We ran r2SCAN+rVV10 on NdAlBi2 [P-1] and found that its volume is 28 Å³/atom.
When LiBa3Sc2InSb2O5 [I-4m2] is calculated with r2SCANh, the volume is 20 Å³/atom.
We ran HSE06 on LiInSi2N4 [Pc] and found that its volume is 11 Å³/atom.
When Ti4Mn2C5As [P6_3/mmc] is calculated with r2SCAN, the volume is 11 Å³/atom.
We ran r2SCAN on VCu [Cmmm] and found that its volume is 12 Å³/atom.
When ScIn3Se6 [Pmm2] is calculated with r2SCAN+rVV10, the volume is 27 Å³/atom.
We ran r2SCAN+rVV10 on Ni3GaP3 [Pmm2] and found that its volume is 15 Å³/atom.
When LaAlGe3 [R3m] is calculated with r2SCAN, the volume is 24 Å³/atom.
When Mn4NbN4 [P-42m] is calculated with r2SCAN, the volume is 13 Å³/atom.
We ran r2SCAN+rVV10 on Ni4Bi2S [P4/mmm] and found that its volume is 19 Å³/atom.
When Au5Se2 [P21/m] (no spin) is calculated with r2SCAN+rVV10, the volume is 21 Å³/atom.
When CaMn2Co5 [P4/nmm] is calculated with r2SCAN, the volume is 16 Å³/atom.
We ran r2SCAN+rVV10 on Tl4SnS3 [P2_1/c] and found that its volume is 28 Å³/atom. In the lab, Tl4SnS3 (P4/ncc) shows a volume of 27.26 Å³/atom (diffraction).
When GeVO4 [P-42_1m] is calculated with r2SCAN+U, the volume is 10 Å³/atom.
We ran r2SCAN+rVV10 on Ag3PtSbTe4 [P2_1] and found that its volume is 25 Å³/atom.
When ScSiTe3 [R-3] is calculated with r2SCAN, the volume is 32 Å³/atom.
We ran r2SCAN on Mn3IrAl [P2_12_12_1] and found that its volume is 15 Å³/atom.
When Ca2Co12P7 [P-6] is calculated with r2SCAN, the volume is 12 Å³/atom. In experiments on it, the volume is 12.17 Å³/atom (diffraction).
When C3Sb4 [P321] is calculated with r2SCAN+rVV10, the volume is 23 Å³/atom.
When Cs4PtAu2 [I-42d] is calculated with HSEsol, the volume is 40 Å³/atom.
When W2O5 [P2/m] is calculated with r2SCAN+U, the volume is 13 Å³/atom.
When MnTiTe2 [P4/mmm] is calculated with r2SCAN+rVV10, the volume is 26 Å³/atom.
We ran r2SCAN+rVV10 on MoH2F8 [Cmc2_1] and found that its volume is 12 Å³/atom.
When WSb2Se5 [P-1] is calculated with r2SCAN+rVV10, the volume is 25 Å³/atom.
When NaFe2O5 [Cmcm] is calculated with r2SCAN, the volume is 10 Å³/atom.
When ZrV2O6 [Pbca] is calculated with r2SCAN+U, the volume is 11 Å³/atom.
We ran HSE06 on Ba3Sc4O9 [P-31c] and found that its volume is 14 Å³/atom.
When BiRhO3 [Cmcm] is calculated with SCAN, the volume is 12 Å³/atom.
We ran r2SCAN on Cs3K2GeO3(NH)(NH2) [Pc] and found that its volume is 22 Å³/atom.
We ran r2SCAN+rVV10 on ScAlZrSe5 [Pnma] and found that its volume is 27 Å³/atom.
We ran r2SCAN on GeV2O6 [P42/mnm] and found that its volume is 10 Å³/atom.
We ran r2SCAN on Ni5Zn [P-62m] and found that its volume is 11 Å³/atom.